First-principles data

When tetragonal Cu₂Mg₂Ba (I4/mmm) (under uniaxial strain of +1.5% in the [001] direction, other dimensions fixed) is calculated with SG4, the density of states within about 0.2 eV of the Fermi level is 0.576 states/eV per atom, the energy relative to the unstrained cell is 0.823 meV/atom and the uniaxial stress, positive in tension is 0.900 GPa.
When hexagonal Sn₂Ti₃Zr₃Si (P6̄2m) is calculated with HSE06, the density of states within about 0.2 eV of the Fermi level is 0.320 states/eV per atom.
We ran PBEsol on CrB-type yttrium monosilicide (Cmcm) (-0.8% uniaxial deformation along [100]) and found that its density of states within about 0.2 eV of the Fermi level is 0.542 states/eV per atom, its mean Fermi velocity is 4.271 10⁵ m/s, its energy relative to the unstrained cell is 0.635 meV/atom and its uniaxial stress, positive in tension is -1.141 GPa.
When CrB-type YGe (Cmcm) (+1.2% shear strain between [010] and [100]) is calculated with r²SCAN+D3(BJ)+SOC, the density of states within about 0.2 eV of the Fermi level is 0.449 states/eV per atom, the mean Fermi velocity is 5.014 10⁵ m/s, the energy relative to the unstrained cell is 0.580 meV/atom and the shear stress is 0.687 GPa.
When orthorhombic AlZn₂Pt₃ (Cmmm) is calculated with HSE06, the density of states within about 0.2 eV of the Fermi level is 0.213 states/eV per atom.
We ran PBEsol on orthorhombic SnGaSr₂ (Amm2) and found that its density of states within about 0.2 eV of the Fermi level is 0.404 states/eV per atom, its mean Fermi velocity is 3.451 10⁵ m/s, its shear modulus (Hill average) is 24.42 GPa, its Young's modulus (Hill average) is 59.49 GPa, its Drude plasma energy (mean over directions) is 2.074 eV and its resistivity times mean free path, ρλ (mean over directions) is 45.12 10⁻¹⁶ Ω m².
We ran rev-vdW-DF2 on rhombohedral Bi₂YLa (R3̄m) (-1% isotropic strain within the (101̄0) plane) and found that its density of states within about 0.2 eV of the Fermi level is 0.153 states/eV per atom and its mean Fermi velocity is 5.594 10⁵ m/s.
We ran optPBE-vdW on CdZnGe2Bi4 (I-4) and found that its density of states within about 0.2 eV of the Fermi level is 0.164 states/eV per atom.
We ran PBEsol on TiNbMoPt (F-43m) (on the lattice of TiNbMoCo) and found that its density of states within about 0.2 eV of the Fermi level is 0.840 states/eV per atom and its mean Fermi velocity is 3.716 10⁵ m/s.
When tetragonal Au₆PdZn (I4/mmm) is calculated with LDA (remark: doubtful), the density of states within about 0.2 eV of the Fermi level is 0.328 states/eV per atom.
When Ba2CuO3 (Immm) is calculated with MN15-L, the density of states within about 0.2 eV of the Fermi level is 0.110 states/eV per atom.
When orthorhombic PdPtRhZr (Pmmm) is calculated with PBEsol, the density of states within about 0.2 eV of the Fermi level is 0.755 states/eV per atom, the mean Fermi velocity is 3.381 10⁵ m/s, the shear modulus (Hill average) is 110.1 GPa, the Young's modulus (Hill average) is 284.6 GPa, the Drude plasma energy (mean over directions) is 4.365 eV and the resistivity times mean free path, ρλ (mean over directions) is 10.68 10⁻¹⁶ Ω m².
When tetragonal CuNiTi₄ (P4/mmm) is calculated with HSE06, the density of states within about 0.2 eV of the Fermi level is 0.484 states/eV per atom.
We ran r²SCAN-L on TaRhCoZn (I-4m2) and found that its density of states within about 0.2 eV of the Fermi level is 0.373 states/eV per atom and its mean Fermi velocity is 5.126 10⁵ m/s.
We ran MN12-L on cubic FeRuZrSc (F4̄3m) and found that its density of states within about 0.2 eV of the Fermi level is 0.432 states/eV per atom and its mean Fermi velocity is 6.353 10⁵ m/s.
When Co2FeAl (Fm-3m) (-1.5% uniaxial strain along [111]) is calculated with LDA, the density of states within about 0.2 eV of the Fermi level is 0.394 states/eV per atom, the mean Fermi velocity is 4.598 10⁵ m/s, the spin polarisation near the Fermi level is 16.04 % and the largest spin moment on one atom is 2.622 μB. When CoFe0.5Al0.5 (Pm-3m) is measured, the ordered moment is 2.68 μB (film, 10 nm, for Fe, 300 K, XMCD sum rules).
We ran HSE06 on ZrPt2Ga (P63/mmc) and found that its density of states within about 0.2 eV of the Fermi level is 0.373 states/eV per atom, its shear modulus (Hill average) is 67.71 GPa, its Young's modulus (Hill average) is 182.0 GPa, its elastic constant C11 is 302.1 GPa, its elastic constant C12 is 163.6 GPa and its elastic constant C13 is 122.0 GPa.
When rhombohedral ordered AgGaSe₁.₅Te₀.₅ (R3m) is calculated with rVV10, the density of states within about 0.2 eV of the Fermi level is 0.523 states/eV per atom.
We ran MS-PBEl on tetragonal NbSc₂Si₂ (P4/mbm) and found that its density of states within about 0.2 eV of the Fermi level is 0.767 states/eV per atom.
We ran rev-vdW-DF2 on Ti2CuB2 (Cmmm) and found that its density of states within about 0.2 eV of the Fermi level is 0.429 states/eV per atom.
We ran r²SCAN+SOC on CuGePSe (R3m) and found that its density of states within about 0.2 eV of the Fermi level is 0.130 states/eV per atom.
When rock salt indium(III) arsenide (+1% isotropic strain within the (001) plane) is calculated with AM05, the density of states within about 0.2 eV of the Fermi level is 0.592 states/eV per atom and the mean Fermi velocity is 8.181 10⁵ m/s.
When hexagonal Ta₂BP (P6₃/mmc) is calculated with LDA, the density of states within about 0.2 eV of the Fermi level is 0.230 states/eV per atom.
When tetragonal In₆ZrMg (P4/mmm) is calculated with PBEsol, the density of states within about 0.2 eV of the Fermi level is 0.483 states/eV per atom.